DFT results

* NbRh [P2/m, no. 10]: SCAN volume 15.5 Å³/atom [expt.: NbRh (P4/mmm): volume = 15.38 Å³/atom (diffraction)]
* InMnVF₆ [P3̄1c, no. 163]: PBEsol volume 16.3 Å³/atom
* AlAsSe [P21/m]: MACE-MPA-0+D3(BJ) (machine-learned potential) volume 25.6 Å³/atom
* ZnNi₅ [Cmmm, no. 65], uniaxial [100] strain of +3%: PBEsol volume 10.8 Å³/atom
* Sr₂HfFeO₆ [Fm3̄m, no. 225]: CHGNet 0.3.0 (machine-learned potential) volume 13.0 Å³/atom
* Sc₂Ni₉Ga [P4/mmm, no. 123]: PBEsol volume 11.8 Å³/atom
* C10H8I2N2Pt [C2/c]: rVV10 volume 12.8 Å³/atom [expt.: volume = 13.24 Å³/atom (295 K, diffraction)]
* Ir₆NiRu [Cmmm, no. 65], biaxial ε∥ = -1.2%, (001) plane: MACE-MPA-0 (machine-learned potential) volume 13.8 Å³/atom
* PtAgRu6 [P4/mmm]: BEEF-vdW volume 14.6 Å³/atom
* ordered Hg₀.₅Mg₀.₅Te [R3m, no. 160]: PBEsol volume 34.0 Å³/atom
* UNi₂In [Fm3̄m, no. 225], biaxial ε∥ = +2.4%, (001) plane: LDA volume 16.2 Å³/atom
* ordered Hf₀.₅Zr₀.₅Si [P4/mmm, no. 123], uniaxial [100] strain of +3%: r2SCAN volume 19.5 Å³/atom
* WTiSi₃C₅ [P3m1, no. 156]: r2SCAN volume 11.4 Å³/atom
* Ti₂SiMoC₄ [P3m1, no. 156], biaxial ε∥ = -2%, (0001) plane: MACE-MPA-0 (machine-learned potential) volume 12.1 Å³/atom
* ScOF [R3̄m, no. 166]: MACE-MPA-0 (machine-learned potential) volume 11.1 Å³/atom [expt.: ScOF (P21/c): volume = 11.46 Å³/atom (diffraction)]
* Ti₂TaVN₂ [P4mm, no. 99], biaxial ε∥ = -1%, (100) plane: PET-OMat-S (machine-learned potential) volume 12.0 Å³/atom
* cubic perovskite KNiF₃, biaxial ε∥ = +1.5%, (001) plane: PBEsol volume 12.8 Å³/atom
* Co2AlSi [Fm-3m], spins ferromagnetic: HSE06 volume 10.8 Å³/atom
* WPdSi [Pnma, no. 62]: MACE-MPA-0 (machine-learned potential) (remark: doubtful: it relaxed to a cell whose proportions differ from the given one's by over 8%) volume 13.9 Å³/atom
* Mg2Zn3S2Te3 [R3m], -2% uniaxial strain along [1-100]: r2SCAN volume 26.2 Å³/atom
* CO₂ [P6₂22, no. 180]: PBEsol volume 8.1 Å³/atom [expt.: CO2 (Pa-3): volume = 14.82 Å³/atom (150 K, diffraction)]
* ZnInAsSe [R3m], +1.5% biaxial strain in the (0001) plane: r2SCAN volume 26.4 Å³/atom
* Ti₄AuAsO₂ [P6̄m2, no. 187]: PBEsol volume 12.9 Å³/atom
* TiNi₂Ga [P4/mmm, no. 123], biaxial ε∥ = -1.6%, (001) plane: PBEsol volume 12.5 Å³/atom [expt.: unstrained TiNi2Ga (Fm-3m): volume = 12.71 Å³/atom (diffraction)]
* MgZnSSe [P2/m], at 9 GPa: PET-OMat-S (machine-learned potential) volume 16.9 Å³/atom
* AgCO₃ [R3̄c, no. 167], biaxial ε∥ = +2%, (0001) plane: CHGNet 0.3.0 (machine-learned potential) volume 12.2 Å³/atom
* rock-salt HfC [Fm3̄m, no. 225]: SevenNet-l3i5 (machine-learned potential) volume 12.6 Å³/atom
* Y₄PdPtN₄ [Cmmm, no. 65]: r2SCAN volume 15.1 Å³/atom
* NaZr₂Cl₆ [P3̄1m, no. 162]: SevenNet-0 (machine-learned potential) volume 25.3 Å³/atom
* Hf₃SnO₈ [P4̄m2, no. 115]: r2SCAN volume 11.1 Å³/atom
* SrCu₂GeSb₂ [P3̄m1, no. 164]: r2SCAN+SOC volume 22.7 Å³/atom
* RbTlAu₂I₄ [I222, no. 23]: LDA volume 34.5 Å³/atom